Calculations on Cu2ScGaO4 (space group P-3m1) with LDA yield a conduction-band effective mass of 0.47 m₀.
Calculations on HfZrO4 (space group Pc) with PBE yield a computed minimum vertical band gap of 3.877 eV.
Calculations on Mn3InO6 (space group R3) with PBEsol (remark: not the ground state) yield a volume of 10.6 Å³/atom.
With CHGNet 0.3.0 (machine-learned potential), we obtain for HgCd2Zn2S5 (space group R3m) (under biaxial strain of +2% in the (0001) plane) a strain energy per atom of 2.913 meV per atom and an avg. in-plane stress (+ = tension) of 0.956 GPa.
Calculations on MgO (space group P63mc) with WC (remark: doubtful: it includes the strain energy of another functional's geometry) yield an E_f of -2.64 eV per atom. As measured, MgO (Fm-3m) has a formation enthalpy of -601.7 kJ/mol (298 K, Kubaschewski thermochemical tables).
With PBE, we obtain for KLaO2 (space group R-3m) (+3.6% biaxial strain parallel to (10-10), zero out-of-plane strain) (remark: doubtful) a m_h* (harmonic average over directions) of 1.504 m₀.
With PBEsol, we obtain for InGa2N3 (space group I-4m2) (remark: without LO-TO splitting) a highest optical phonon frequency at Γ of 643 cm-1.
With PBEsol, we obtain for NbVO5 (space group Cm) (at 4 GPa) a m_h* (harmonic average over directions) of 1.961 m₀.
With LDA, we obtain for bronze-phase TiO2 (under biaxial strain of -1.5% in the (001) plane) a computed band gap of 2.90 eV. In experiments on TiO2 (TiO2 (B), C2/m), the band gap is 3.0 eV (n-type).
Calculations on cubic perovskite RbPbBr3 with PBEsol yield an E_f of -1.34 eV per atom.
Calculations on B1 ZrN with PET-MAD-S 1.6 (machine-learned potential) (remark: without LO-TO splitting) yield a highest optical phonon frequency at Γ of 474 cm-1.
Calculations on Cs2Pb2Cl3Br3 (space group Cm) (under biaxial strain of -1.6% in the (100) plane) with LDA yield a m_h* (harmonic average over directions) of 0.159 m₀, a strain energy per atom of 2.071 meV per atom and an avg. in-plane stress (+ = tension) of -0.535 GPa.
Calculations on Ge2BiAlS5 (space group P3m1) with rev-vdW-DF2 yield a theoretical density of 4.760 g/cm3, an average nearest-neighbor distance of 2.608 angstrom, a lattice parameter a of 3.769 angstrom, a lattice parameter c of 15.36 angstrom and an average nearest-neighbor distance at the 6-coordinate Al site of 2.541 angstrom.
With PBEsol, we obtain for PdNiGe2 (space group Pmn2_1) (under uniaxial strain of -2.4% in the [010] direction) a density of states within about 0.2 eV of the Fermi energy of 0.311 states/eV per atom and an axial stress under uniaxial loading (tensile positive) of -3.397 GPa.
Calculations on NiZnSe2 (space group R-3m) (under biaxial strain of -0.8% in the (0001) plane) with PBE yield a volume of 17.3 Å³/atom.
Calculations on GaAlO3 (space group R3c) (under biaxial strain of +1% in the (0001) plane) with r2SCAN yield a m_h* (harmonic average over directions) of 1.659 m₀.